{"formula": "Al4B4Sb5As3", "sg": "P3m1, no. 156", "xc": "WC", "volume [Å³ per atom]": 21.5}
{"formula": "SnGe2N4", "sg": "Imma, no. 74", "case": "(001)-plane biaxial strain: +1%", "xc": "r2SCAN+rVV10", "volume [Å³ per atom]": 11.1}
{"formula": "InGaAlN3", "sg": "P3m1", "xc": "DFT (PBE)", "volume [Å³ per atom]": 12.8}
{"formula": "cubic perovskite LAO", "case": "-4.5% axial strain in the [111] direction", "xc": "DFT-LDA", "volume [Å³ per atom]": 10.2, "lab value": "unstrained LaAlO3 (Pm-3m): volume 11.08 Å³/atom (diffraction)"}
{"formula": "ZrTi3Se8", "sg": "P-4m2", "xc": "DFT-LDA", "volume [Å³ per atom]": 21.7}
{"formula": "AlInAu2Sb4", "sg": "P222, no. 16", "xc": "DFT (PBEsol)", "volume [Å³ per atom]": 23.4}
{"formula": "Ba4HfZrTi2O12", "sg": "Amm2, no. 38", "case": "(100)-plane biaxial strain: -2%", "xc": "PET-OMat-S (machine-learned potential)", "volume [Å³ per atom]": 13.9}
{"formula": "HfNbN2", "sg": "P4/mmm, no. 123", "xc": "DFT (r2SCAN)", "volume [Å³ per atom]": 11.3}
{"formula": "Al2SeS", "sg": "R3m", "xc": "SevenNet-l3i5+D3(BJ) (machine-learned potential)", "volume [Å³ per atom]": 23.0}
{"formula": "ordered Hf0.5Zr0.5Cl3", "sg": "P312, no. 149", "case": "at p = 4.5 GPa", "xc": "PBE+D3(BJ)", "volume [Å³ per atom]": 21.0}
{"formula": "ordered MgSe0.5Te0.5", "sg": "R3m, no. 160", "xc": "DFT-LDA", "volume [Å³ per atom]": 28.6}
{"formula": "CoTi2", "sg": "Fm-3m, no. 225", "xc": "DFT (PBEsol)", "volume [Å³ per atom]": 15.5, "lab value": "CoTi2 (Fd-3m): volume 12.70 Å³/atom (diffraction)"}
{"formula": "ordered Sn0.125Si0.375Ge0.5", "sg": "Pmm2, no. 25", "xc": "DFT (PBE)", "volume [Å³ per atom]": 23.8}
{"formula": "FeNi", "sg": "R-3m, no. 166", "xc": "EAM (force field)", "volume [Å³ per atom]": 11.2, "lab value": "FeNi (P4/mmm): volume 11.49 Å³/atom (diffraction)"}
{"formula": "Mg4CdHgO6", "sg": "P2/m, no. 10", "xc": "PET-OMat-S (machine-learned potential)", "volume [Å³ per atom]": 11.2}
{"formula": "ordered AgCl0.5Br0.5", "sg": "Amm2, no. 38", "xc": "DFT (PBEsol)", "volume [Å³ per atom]": 21.2}
{"formula": "ordered GaSe0.5S0.5", "sg": "P3m1, no. 156", "case": "(0001)-plane biaxial strain: -3%", "xc": "PBE+D3(BJ)", "volume [Å³ per atom]": 22.2}
{"formula": "ordered Mg0.5Zn0.5Se", "sg": "P63mc, no. 186", "xc": "DFT (PBE)", "volume [Å³ per atom]": 25.3}
{"formula": "Al2NP", "sg": "R3m, no. 160", "case": "+0.5% axial strain in the [1-100] direction", "xc": "DFT (PBEsol)", "volume [Å³ per atom]": 15.0}
{"formula": "Pb3Si5", "sg": "Pmm2, no. 25", "case": "(001)-plane biaxial strain: +1%", "xc": "DFT (PBE)", "volume [Å³ per atom]": 27.7}
{"formula": "tetragonal silicon disulfide", "case": "(001)-plane biaxial strain: +0.8%", "xc": "DFT (PBE)", "volume [Å³ per atom]": 23.3, "lab value": "unstrained SiS2 (I-42d): volume 21.34 Å³/atom (diffraction)"}
{"formula": "HfTiN", "sg": "Cmmm, no. 65", "case": "(001)-plane biaxial strain: +1.5%", "xc": "PET-MAD-S 1.6 (machine-learned potential)", "volume [Å³ per atom]": 14.1}
{"formula": "zirconium silicon sulfide (ZrSiS)", "sg": "P4/nmm, no. 129", "case": "(001)-plane biaxial strain: +1%", "xc": "DFT (r2SCAN)", "volume [Å³ per atom]": 17.3, "lab value": "unstrained ZrSiS (P4/nmm): volume 16.86 Å³/atom (diffraction)"}
{"formula": "CdHgBr2I2", "sg": "P-4m2", "case": "-0.5% uniaxial strain along [110]", "xc": "PBE+D3(BJ)", "volume [Å³ per atom]": 36.7}